DFT results

Task: estimate the r2SCAN result for InGaN$_2$ (indium gallium nitride) [P3m1].
Answer: calculated band gap 0.69 eV
When In0.5Ga0.5N (alloy, wurtzite, P63mc) is measured, the band gap is 1.75 eV (film, 295 K, optical absorption).

Q: What does PBE give for a 2D form of Br1 I7 Pb2 Sn2 (isotropic in-plane strain of +4%)?
A: The E$_{strain}$ is 10.28 meV per atom and the avg. in-plane σ$_{2D}$ (tension > 0) is 0.652 N/m.

Q: What does PBE give for WN [P63mc] (remark: without LO-TO splitting)?
A: The ω$_{max}$(Γ) is 699 cm⁻¹.

Q: What does LDA give for the Pd-Au-In-Sn compound Pd$_2$Au$_2$In$_3$Sn [Amm2] (+1.2% [001] uniaxial strain) (remark: doubtful)?
A: The E$_{strain}$ is 0.500 meV per atom.

Q: What does MACE-MPA-0 (machine-learned potential) give for C15 TiCo$_2$?
A: The formation energy per atom is -0.31 eV atom⁻¹.

Task: estimate the PBE+U result for Sr$_2$HfCrO$_6$ (strontium hafnium chromium oxide) [C2/m].
Answer: mean atomic volume 12.7 Å^3/atom

Q: What does PBE+D3(BJ) give for S1 Te1 Ti1 [P-3m1]?
A: The DOS within ~0.2 eV of E$_F$ is 0.571 states/eV per atom.

Q: What does PBE+U give for CoMnP2O8 [P21/m]?
A: The magnetic moment per atom is 0.00 μ_B/atom.

Task: estimate the PBE result for C1 Mo1 N3 Ta1 V2 [P3m1] ((0001)-plane biaxial strain: +2.4%).
Answer: out-of-plane strain ε$_⊥$ for the (0001) orientation -0.968 %

Q: What does PBEsol give for the Ni-Ag-Sn compound Ni$_3$Ag$_3$Sn$_2$ [R3m] (pressurized to 20 GPa)?
A: The unit-cell parameter a is 4.252 angstrom, the length of lattice vector c is 20.99 angstrom, the D$_{calc}$ is 11.18 g/cm^3 and the average nearest-neighbor distance is 2.553 angstrom.

Task: estimate the PET-MAD-S 1.6 (machine-learned potential) result for In$_2$GaN$_3$ (indium gallium nitride) [P3m1].
Answer: c$_{44}$ 54.17 GPa, ν$_H$ 0.312, Vickers hardness predicted by an empirical model 9.673 GPa, longitudinal sound speed in the polycrystalline material 5.937 km s⁻¹, aggregate shear-wave velocity V$_S$ 3.100 km s⁻¹ and θ$_D$ from elastic constants 426.7 K

Task: estimate the PET-OMat-S (machine-learned potential) result for NaLi2Sc3N3Cl3 [Cm].
Answer: mean atomic volume 15.3 Å^3/atom

Q: What does LDA give for cubic perovskite PbTiO$_3$ (starting from the Pm-3m structure) (remark: without LO-TO splitting)?
A: The ω$_{max}$(Γ) is 509 cm⁻¹.
In experiments on PbTiO3 (tetragonal, P4mm), the highest zone-centre phonon is 794 cm⁻¹ (single crystal, A1(LO3) mode, Raman).

Task: estimate the r2SCAN result for C2 N2 Nb3 Ti1 [P3m1].
Answer: unit-cell parameter a 2.997 angstrom, length of lattice vector c 22.59 angstrom, D$_{calc}$ 7.155 g/cm^3, average nearest-neighbor distance 2.211 angstrom, shortest center-to-vertex distance in the N coordination polyhedron 2.214 angstrom and distance from nitrogen to the furthest atom in its first coordination sphere 2.291 angstrom

Q: What does PBEsol give for W$_2$MoO$_9$ (tungsten molybdenum oxide) [Cmmm]?
A: The bulk elastic modulus is 180 GPa.

Task: estimate the WC result for rock-salt ZrN [Fm-3m].
Answer: DOS within ~0.2 eV of E$_F$ 0.330 states/eV per atom and average electron speed at the Fermi level 10.24 10⁵ m/s